DFT results

Compound & Symmetry & System & Method & Remark & Result & measured \\
\hline
W$_3$Mo$_2$Si$_{10}$ & Fmmm & +1.5% uniaxial strain along [100] & r²SCAN & - & density of states N(E) averaged over approximately E$_F$ ± 0.4 eV 0.094 states/eV per atom & - \\
Cu$_3$Sn & Pmmn & - & SevenNet-l3i5 (machine-learned potential) & - & V/N 14.4 Å3/atom & volume = 14.05 Å³/atom (diffraction) \\
Fe4Ni3 & Immm & -2.4% biaxial strain in the (001) plane & PBEsol & - & magnetization M 1.68 Bohr magnetons per atom & - \\
WNbS$_2$Se$_2$ & P3m1 & - & PBE+D3(BJ) & - & length of lattice vector a 3.286 Å; unit-cell parameter c 12.33 Å; density 7.181 g/cm^3; mean distance to the closest neighbouring atom 2.478 Å; shortest W–neighbor distance in the first coordination shell 2.424 Å; longest W–neighbour distance in the first coordination sphere 2.546 Å & - \\
SrTaNO$_2$ & Ama2 & - & PBEsol & - & E − E(C2/m) -20.18 meV atom⁻¹ & - \\
Sn$_3$GeSi$_2$N$_8$ & Pm & - & PBE & - & length of lattice vector a 8.318 Å; b lattice parameter 3.204 Å; unit-cell parameter c 8.349 Å; density 5.121 g/cm^3; mean distance to the closest neighbouring atom 1.855 Å; β angle of the conventional unit cell 119.5 deg & - \\
SnSe & - & sheet & HSE06 & - & theoretical energy gap 1.51 eV & - \\
AuGaO$_2$ & P3m1 & on the lattice of AgGaO2 & LDA & - & theoretical energy gap 0.00 eV & - \\
TiTaAlC & P$\bar{3}$m1 & -1.5% biaxial strain in the (0001) plane & r²SCAN & - & density of states N(E) averaged over approximately E$_F$ ± 0.2 eV 0.256 states/eV per atom & - \\
Ga$_2$InBi$_3$ & P$\bar{3}$m1 & - & PET-OMat-S (machine-learned potential) & - & V/N 28.5 Å3/atom & - \\
rocksalt GeSe & Fm$\bar{3}$m & at 4 GPa & AM05 & - & V/N 21.2 Å3/atom & GeSe (Pnma) at ambient pressure: volume = 22.57 Å³/atom (diffraction) \\
SrCaW2Se6 & P4/mmm & - & PET-OMAD-S (machine-learned potential) & without LO-TO splitting & highest phonon wavenumber at q = 0 (without LO–TO splitting) 334 cm^-1 & - \\
Hf2Zn & I4/mmm & - & PET-MAD-S 1.6 (machine-learned potential) & - & V/N 19.4 Å3/atom & - \\
ScGa$_3$Al$_2$N$_6$ & P3m1 & at 8 GPa & LDA & - & theoretical energy gap 2.67 eV & - \\
Sc$_2$Se$_2$Te & - & sheet, +1.5% biaxial strain in its plane & GLLB-SC & - & electron band mass 0.59 mₑ & - \\
Ba$_2$HfPbO$_6$ & P4/mmm & - & r2SCAN+SOC & doubtful & hole effective mass m$_h$* harmonically averaged over directions 0.563 mₑ & - \\
kalsilite (KAlSiO$_4$) & P6$_3$ & -1% biaxial strain in the (11-20) plane & optB88-vdW & - & electron band mass 0.49 mₑ & - \\
MgGeO$_3$ & R32 & -1.6% biaxial strain in the (11-20) plane & r²SCAN & - & lattice strain Δd/d$_0$ of the (11$\bar{2}$0) planes 1.130 % & - \\
NaBiS$_2$ & Cmmm & - & PET-OMAD-S (machine-learned potential) & - & bulk modulus B 43 GPa & - \\
rocksalt TiC & Fm$\bar{3}$m & at 2 GPa & r²SCAN & - & V/N 10.1 Å3/atom & TiC (Fm-3m) at ambient pressure: volume = 10.13 Å³/atom (diffraction) \\
In$_2$Ga$_3$AlN$_6$ & P3m1 & - & PET-MAD-S 1.6 (machine-learned potential) & - & ΔH$_f$ -0.57 eV per atom & - \\
Cd$_2$PbZnO$_4$ & Amm2 & at 6 GPa & PBE+D3(BJ) & - & density of states N(E) averaged over approximately E$_F$ ± 0.2 eV 0.114 states/eV per atom & - \\
PtBi & P6$_3$/mmc & on the lattice of PtSb & PBEsol & - & wavenumber of the lowest-lying optical phonon at the Brillouin zone centre (negative if imaginary) 90.53 cm^-1 & - \\
NaGaSi2O6 & C2/c & - & PBE & - & shortest Ga–neighbor distance in the first coordination shell 1.943 Å; longest Ga–neighbour distance in the first coordination sphere 2.119 Å & - \\
GeP & - & sheet & PBEsol & - & length of lattice vector a 3.616 Å; b lattice parameter 21.16 Å; mean distance to the closest neighbouring atom 2.346 Å; separation of the outermost nuclei along the surface normal 4.958 Å & - \\
marcasite-type RuP$_2$ & Pnnm & - & r²SCAN & - & V/N 14.6 Å3/atom & volume = 14.42 Å³/atom (diffraction) \\
Li2FeO3 & Cmc21 & -1% biaxial strain in the (100) plane & r²SCAN & - & magnetization M 0.00 Bohr magnetons per atom & - \\
CdZnTe$_2$ & R3m & - & PBE+D3 & - & electron band mass 0.06 mₑ & - \\
BaPtBi & P2$_1$3 & - & PBE & - & longitudinal sound speed in the polycrystalline material 2.610 km s⁻¹; polycrystalline transverse sound velocity 1.164 km s⁻¹; Debye temperature from elastic constants 120.8 K & - \\
hexagonal close-packed Lu & - & - & PBE & - & wavenumber of the lowest-lying optical phonon at the Brillouin zone centre (negative if imaginary) 68.76 cm^-1 & - \\
MnFeB8 & P2/m & -1% uniaxial strain along [001] & PBE & - & length of lattice vector a 4.566 Å; b lattice parameter 2.988 Å; unit-cell parameter c 5.254 Å; density 4.569 g/cm^3; mean distance to the closest neighbouring atom 1.757 Å; shortest Fe–neighbor distance in the first coordination shell 1.988 Å & - \\
δ-TiN & - & - & RPBE & - & ΔH$_f$ -1.76 eV per atom & formation enthalpy = -338 kJ/mol, or -1.75 eV/atom (cubic, 298 K) \\